According to DFT (r2SCAN), the (001) surface of HfGe (hafnium germanide) [#225] (21.5 Å film) has a calculated band gap of 0.00 eV. Experiment gives bulk HfGe (Pnma) a band gap of 0 eV (metallic, no gap).
At the DFT-PBEsol level, a hydrogen-on-oxygen substitution (H$_{O}$) (site 1 of 4) in monoclinic VLaO$_{4}$ (1 in 16) shows a net spin moment of the cell of 1 μB and a largest spin moment on one atom of 0.592 μB.
At the HSEsol level, CsKCa$_{2}$Sb$_{2}$ (cesium potassium calcium antimonide) [#99] shows a calculated band gap of 2.01 eV.
At the SOGGA level, a (0001) film of Mg2Sc3Pd4 (about 9 Å thick (on the ordered crystal's own axes), with Zr for the outermost Sc) shows a work function of 2.73 eV.